{"compound": "monoclinic VHfSSe3", "space_group": "Pm", "method": "PBE+D3(BJ)", "net magnetic moment μ [Bohr magnetons per atom]": 0.19}
{"compound": "tetragonal Ba2SnTiO6", "space_group": "P4/mmm", "system": "-3% biaxial strain in the (001) plane, other dimensions held", "method": "hybrid DFT (HSE06)", "theoretical minimum vertical band gap [eV]": 3.576}
{"compound": "hexagonal TaN", "space_group": "P6_3/mmc", "method": "r2SCAN+rVV10", "D(E_F) [states/eV per atom]": 0.262, "mean Fermi velocity ⟨v_F⟩ [10⁵ m/s]": 4.697, "energy per atom referenced to the P-62m structure [meV/atom]": 288.4}
{"compound": "trigonal AgAlS2", "space_group": "P3m1", "system": "+1% uniaxial strain along [1-100]", "method": "PBE0@PBE", "theoretical E_gap [eV]": 3.56, "lab value": "unstrained AgAlS2 (I-42d): band gap 3.13 eV (single crystal, room-temperature gap)"}
{"compound": "double perovskite Ba2MgWO6", "space_group": "Fm-3m", "system": "-1.5% uniaxial strain along [001]", "method": "MACE-MPA-0 (machine-learned potential)", "volume per atom [Å³/atom]": 13.8, "lab value": "unstrained Ba2MgWO6 (Fm-3m): volume 13.32 Å³/atom (diffraction)"}
{"compound": "monoclinic Al2AsN", "space_group": "Cm", "system": "+1% biaxial strain in the (010) plane, other dimensions held", "method": "revTPSS", "DOS within ~0.2 eV of E_F [states/eV per atom]": 0.044}
{"compound": "Mo2ReS5Se", "system": "2D slab, -2% uniaxial strain along a shortest lattice vector", "method": "DFT-PBEsol", "resulting in-plane strain in the transverse direction [%]": 0.391}
{"compound": "hexagonal Co2Ge", "space_group": "P6_3/mmc", "system": "at 16 GPa", "method": "PET-OMat-S (machine-learned potential)", "volume per atom [Å³/atom]": 10.8}
{"compound": "Na2CuF4", "space_group": "P21/c", "system": "+2% uniaxial strain along [010]", "method": "DFT-PBE", "theoretical E_gap [eV]": 1.02}
{"compound": "rhombohedral Rb3CuO2", "space_group": "R-3c", "system": "+1.5% shear strain between [0001] and [11-20]", "method": "PET-OMAD-S (machine-learned potential)", "energy relative to the unstrained structure [meV/atom]": 0.170, "shear stress τ [GPa]": 0.157}
{"compound": "cubic AgIn", "space_group": "Pm-3m", "method": "SCAN", "ΔH_f [eV per atom]": 0.06}
{"compound": "trigonal Zr4Al2CO", "space_group": "P-3m1", "method": "MACE-MPA-0 (machine-learned potential)", "C44 [GPa]": 79.50}
{"compound": "SnMgO2", "system": "2D slab", "method": "HSEsol", "theoretical E_gap [eV]": 3.33}
{"compound": "monoclinic Fe2GaP", "space_group": "P2_1", "system": "+3% biaxial strain in the (001) plane", "method": "DFT-PBEsol", "volume per atom [Å³/atom]": 11.8}
{"compound": "rhombohedral B2NP", "space_group": "R3m", "system": "+1% biaxial strain in the (0001) plane", "method": "HSE06@PBE", "theoretical minimum vertical band gap [eV]": 2.243}
{"compound": "tetragonal Li5HfNAs2", "space_group": "P4/mmm", "method": "MACE-MPA-0 (machine-learned potential)", "remark": "without LO-TO splitting", "top zone-centre optical mode [cm⁻¹]": 569}
{"compound": "monoclinic VNbSe4", "space_group": "P2_1/c", "method": "HSE06+D3(BJ)", "theoretical E_gap [eV]": 0.00}
{"compound": "orthorhombic LiSi2N3", "space_group": "Cmc2_1", "method": "DFT-PBEsol", "electron effective mass m* [m_0]": 0.80}
{"compound": "orthorhombic CoCu2Al3", "space_group": "Fmm2", "system": "at 10 GPa", "method": "LDA (VWN)", "DOS within ~0.2 eV of E_F [states/eV per atom]": 0.457}
{"compound": "monoclinic GeSiN2O", "space_group": "P2_1", "method": "DFT-PBE", "lattice parameter along the a axis [Å]": 5.410, "b-axis lattice constant [Å]": 5.029, "c-axis length [Å]": 5.429, "crystallographic density D_x [g/cc]": 3.641, "nearest-neighbor distance averaged over all atoms [Å]": 1.707, "angle between the a and c axes of the conventional cell [°]": 116.7}
{"compound": "double perovskite Ba2CaOsO6", "system": "+2.25% biaxial strain in the (111) plane", "method": "DFT-PBEsol", "theoretical E_gap [eV]": 0.00}
{"compound": "monoclinic W2Mo2S7Se", "space_group": "Pm", "system": "-1.5% biaxial strain in the (001) plane", "method": "PBE+D3(BJ)", "lattice parameter along the a axis [Å]": 5.407, "b-axis lattice constant [Å]": 3.122, "c-axis length [Å]": 12.36, "crystallographic density D_x [g/cc]": 6.941, "nearest-neighbor distance averaged over all atoms [Å]": 2.403, "shortest Se–neighbor distance in the first coordination shell [Å]": 2.510}
{"compound": "rhombohedral PbRe2O6", "space_group": "R-3m", "system": "+2.4% uniaxial strain along [0001], other dimensions held", "method": "DFT-PBE", "tension-positive uniaxial stress [GPa]": 8.563}
{"compound": "LaBiAl2O6", "space_group": "I-42m", "system": "+1.2% biaxial strain in the (001) plane", "method": "MACE-MPA-0 (machine-learned potential)", "energy relative to the unstrained structure [meV/atom]": 2.679, "mean in-plane stress (negative in compression) [GPa]": 3.136}